{"compound": "WMoN2", "space_group": "Cc", "system": "-2% biaxial strain in the (001) plane", "method": "SevenNet-0 (machine-learned potential)", "atomic volume [Å³/atom]": 10.1}
{"compound": "bismuth tantalate (BiTaO4)", "space_group": "P-4m2, no. 115", "method": "DFT-PBE", "atomic volume [Å³/atom]": 12.8, "expt.": "BiTaO4 (Pnna): volume = 13.72 Å³/atom (diffraction)"}
{"compound": "TaW6 intermetallic", "space_group": "Fmmm, no. 69", "system": "biaxially strained by -1% in the (010) plane", "method": "EAM (force field)", "atomic volume [Å³/atom]": 15.9}
{"compound": "PbSnSeTe", "space_group": "P4/mmm, no. 123", "system": "4 GPa", "method": "DFT-PBEsol", "atomic volume [Å³/atom]": 28.1}
{"compound": "HfGeO4", "space_group": "P-4m2", "method": "MACE-MPA-0 (machine-learned potential)", "atomic volume [Å³/atom]": 10.8, "expt.": "HfGeO4 (I41/a): volume = 10.34 Å³/atom (diffraction)"}
{"compound": "aluminium niobate (AlNbO4)", "space_group": "P-4m2, no. 115", "method": "DFT-PBEsol", "atomic volume [Å³/atom]": 9.7}
{"compound": "CuAu-I GaAlAs2", "method": "DFT-PBEsol", "atomic volume [Å³/atom]": 22.8}
{"compound": "potassium cobalt oxide (K4Co3O5)", "space_group": "P-1, no. 2", "method": "PBE+U", "atomic volume [Å³/atom]": 16.9}
{"compound": "SnSi5C6", "space_group": "P3m1, no. 156", "method": "GFN1-xTB (tight binding)", "atomic volume [Å³/atom]": 11.6}
{"compound": "Cd2SSe", "space_group": "P4/mmm, no. 123", "method": "PET-OMAD-S (machine-learned potential)", "atomic volume [Å³/atom]": 21.1}
{"compound": "tantalum(V) nitride (Ta3N5)", "space_group": "Cmcm, no. 63", "system": "biaxially strained by +0.8% in the (001) plane", "method": "DFT-PBE", "atomic volume [Å³/atom]": 13.2, "expt.": "unstrained Ta3N5 (Cmcm): volume = 12.73 Å³/atom (diffraction)"}
{"compound": "PbSi2C3", "space_group": "P3m1, no. 156", "method": "MACE-MPA-0+D3(BJ) (machine-learned potential)", "atomic volume [Å³/atom]": 12.9}
{"compound": "alpha-silicon nitride", "system": "biaxially strained by -2.4% in the (0001) plane", "method": "DFT-PBE", "atomic volume [Å³/atom]": 10.3, "expt.": "unstrained Si3N4 (P31c): volume = 10.49 Å³/atom (diffraction)"}
{"compound": "Zn4SSeTe2", "space_group": "Pm", "system": "at 0.5 GPa", "method": "DFT-PBE", "atomic volume [Å³/atom]": 25.3}
{"compound": "tantalum arsenide (TaAs)", "space_group": "I41md, no. 109", "method": "DFT-PBEsol", "atomic volume [Å³/atom]": 17.1}
{"compound": "PbFCl-type lanthanum oxychloride", "method": "DFT-PBE", "atomic volume [Å³/atom]": 19.9, "expt.": "volume = 19.47 Å³/atom (293 K, diffraction)"}